## orthorhombic Ni<sub>3</sub>(BO<sub>3</sub>)<sub>2</sub> (space group #58)
r²SCAN+D3 results
remark: D3 may have made this false
formation energy: -1.82 eV per atom

## cubic Na (space group #229)
HSE06+D3 results
elastic constant C44: 7.6 GPa
elastic constant C66: 7.6 GPa
measured: C44 4.3 GPa (bcc, single crystal)

## hexagonal Laves phase NbFe<sub>2</sub>
r²SCAN+D3 results
magnetic moment: 1.46 μB per atom

## tetragonal WB
AM05 results
volume: 10.2 Å³ per atom
measured: volume 10.27 Å³/atom (diffraction)

## KH3Se2O6 (space group Pbcn)
r2SCAN results
computed band gap: 5.15 eV
measured: optical gap 4.9 eV (single crystal, 298 K, approximate value, optical absorption edge)

## HgTe (space group F-43m)
HSEsol results
lattice constant a: 6.477 Å
measured: a = 6.453 Å (zincblende, 300 K)

## OsAl2 (space group I4/mmm)
optB86b-vdW results
lattice constant a: 3.173 Å
lattice constant c: 8.308 Å
measured: a = 3.162, c = 8.302 Å (MoSi2 type)

## orthorhombic CsSmGeSe<sub>4</sub> (space group #19)
LDA results
lattice constant a: 6.604 Å
lattice constant b: 6.929 Å
lattice constant c: 17.846 Å
measured: a = 6.707, b = 7.067, c = 18.334 Å (298 K, diffraction, on the paper's own axes)